Simulation summary

Within WC, PtNi (space group C2/m, monoclinic) is found to have a net magnetic moment μ of 0.55 μB/atom. Measurements on PtNi (disordered, Fm-3m) find a saturation moment per atom of 0.25 μB (disordered, vibrating sample magnetometer).
Within r2SCAN, V(C) (q = 0) (site 1 of 2) in Zr6C3O2 (space group C2/m, monoclinic) (33 atoms per supercell) is found to have a density of states within about 0.4 eV of the Fermi energy of 0.361 states/eV per atom.
Ge(B) in Al2InBP4 (space group Amm2, orthorhombic) (substituted fraction x = 1/4) was studied in HSE06, where its calculated widest gap in the density of states around E_F equals 0.652 eV and its calculated E_gap (HOMO-LUMO) equals 0.000 eV.
TcAg2Br6 (space group R-3, rhombohedral) was studied in MS-B86bl, where its density of states within about 0.2 eV of the Fermi energy equals 1.056 states/eV per atom.
The (11-20) facet of TiCsO6I (space group P312, trigonal) (film thickness 10.4 Å) was studied in HSE06, where its valence band maximum below the vacuum level equals 8.52 eV.
N(S) (site 3 of 3) in Sc8Se3S4 (space group C2/m, monoclinic) (substituted fraction x = 1/8) was studied in GAM, where its density of states within about 0.4 eV of the Fermi energy equals 0.522 states/eV per atom.
Within r2SCAN, Ga6AsSb5 (space group R3) is found to have an a-axis lattice constant of 7.388 Å and a c-axis length of 21.12 Å.
Within PBEsol, H(i) (q = 0) in AgAu2Pd4 (space group P1, triclinic) (relative to the pure elements, supercell of 28 atoms) is found to have a defect formation energy of -0.28 eV.
Within PBEsol, the (100) surface of Pt2PdB (space group Cmcm) (8.4 Å film) is found to have a surface energy σ of 1.95 J/m2.
Within r2SCAN+D3(BJ), V substituting for Nb in 1T-NbSe2 (space group P-3m1) (1 in 9) is found to have an a-axis lattice constant of 3.492 Å, a c-axis length of 6.229 Å, an average of the 6 shortest interatomic distances from the doping site of 2.567 Å and a change in cell volume per atom of 0.293 %.
Within HSE06+D3, a sheet of ZrTeS4 (space group C2/m) (3 layers) is found to have an electron affinity (EA) of 4.59 eV.
Within PBEsol, Ti(Sc) in Zn5Hf4Sc (space group P4/mmm, tetragonal) (substituted fraction x = 1/4) is found to have a density of states within about 0.4 eV of the Fermi energy of 0.585 states/eV per atom, a degree of spin polarisation around E_F of -0.13 %, a total magnetic moment per cell of 0.125 Bohr magnetons and a highest spin moment of any atom of 0.085 Bohr magnetons.
Within r2SCAN, a neutral Si-on-Mo antisite (6-fold site) in Mo10Si5P (space group C2) (32-atom cell) is found to have a density of states within about 0.4 eV of the Fermi energy of 0.667 states/eV per atom.
The (010) surface of HNiOCl (space group R3m) (4.9 Å film) was studied in PBEsol, where its E_vac − E_F equals 5.86 eV.
Mo3Mg2O8 (space group P6_3mc, hexagonal) was studied in r2SCAN (remark: doubtful: this method may have relaxed the cell to another structure than the given one), where its formation enthalpy equals -2.42 eV atom⁻¹.
Within SCAN, HfAg2BaSe4 (space group I222, orthorhombic) (remark: doubtful: it includes the strain energy of another functional's geometry) is found to have a formation enthalpy of -1.15 eV atom⁻¹.
SnCdKRb (space group Amm2, orthorhombic) was studied in SOGGA, where its formation enthalpy equals -0.16 eV atom⁻¹.
Within PBEsol+DMFT, SnNbS3Se (space group Pm, monoclinic) is found to have a largest local d moment surviving at long times in the paramagnet of 0.206 Bohr magnetons, a max. d-shell μ_inst of 1.678 Bohr magnetons and a quasiparticle mass enhancement of 1.125.
Within PBEsol, Ru(Mo) in scheelite-type MoCaO4 (space group I4_1/a, tetragonal) (substituted fraction x = 1/4) (remark: doubtful: it relaxed to a cell whose proportions differ from the given one's by over 8%) is found to have a total magnetic moment per cell of 2 Bohr magnetons and a highest spin moment of any atom of 1.053 Bohr magnetons.
The (100) facet of PdSr3P4 (space group Immm, orthorhombic) (film thickness 11.5 Å) was studied in r2SCAN, where its calculated E_gap equals 0.00 eV.
Al(i) (q = 0) in AlGa2P3 (space group Cm, monoclinic) (relative to the pure elements, supercell of 36 atoms) was studied in AM05 (remark: doubtful: it includes the strain energy of another functional's geometry), where its defect formation energy equals 3.57 eV.
Within optB88-vdW, the (11-20) facet of NbZr2HfN4 (space group R-3m, rhombohedral) (film thickness 4.8 Å) is found to have an E_vac − E_F of 3.67 eV.
V(Pd) (q = 0) (12-fold site) in Pd5LaCaAs2 (space group P4/mmm, tetragonal) (relative to the pure elements, supercell of 36 atoms) was studied in r2SCAN+D3(BJ), where its defect formation energy equals 0.72 eV.
Within PBEsol, Pd4Ca4As3P (space group Fmm2, orthorhombic) is found to have a density of states within about 0.4 eV of the Fermi energy of 0.447 states/eV per atom and a ΔH_mix relative to CaPdAs (P-6m2) and CaPdP (P-6m2) of 0.896 meV per atom.
The (110) facet of CrMo (space group Fd-3m, cubic) (film thickness 8.5 Å) was studied in HSE06, where its calculated E_gap equals 0.00 eV.
Within PBEsol, a film with its surfaces parallel to the (001) planes of RhV (slab thickness of about 13 Å, indexed in the ordered cell, Rh atoms nearest the surface replaced with Ir) is found to have an E_vac − E_F of 5.03 eV.
W(Mo) in Ni2MoSi3 (space group R3m, rhombohedral) (substituted fraction x = 1/4) was studied in r2SCAN, where its energy of substitution equals 0.41 eV.
Within r2SCAN, Br(S) (site 6 of 8) in PtSn2HfS8 (space group P3m1, trigonal) (substituted fraction x = 1/24) (remark: doubtful: the moment doesn't fit the electron count, so bands are partly filled on this k-mesh) is found to have a calculated widest gap in the density of states around E_F of 0.783 eV and a calculated E_gap (HOMO-LUMO) of 0.000 eV.
A film with its surfaces parallel to the (001) planes of MgNaRbO2 (~9 Å thick, indexed on the ordered crystal's axes) was studied in r2SCAN, where its valence band maximum below the vacuum level equals 3.59 eV.
Within HSE06, the (110) surface of MgWRh2 (space group P4/mmm) (10.1 Å film) is found to have an E_vac − E_F of 4.44 eV.
Within r2SCAN+SOC, the (110) facet of MoSc3N4 (space group P2/c, monoclinic) (film thickness 7.9 Å) is found to have an electron affinity (EA) of 2.47 eV.
clinopyroxene MgGeO3 was studied in HSE06, where its calculated widest gap in the density of states around E_F equals 4.589 eV and its calculated E_gap (HOMO-LUMO) equals 4.589 eV. Experiment gives MgGeO3 (Pbca) an optical gap of 5.68 eV (polycrystal, 295 K, diffuse reflectance).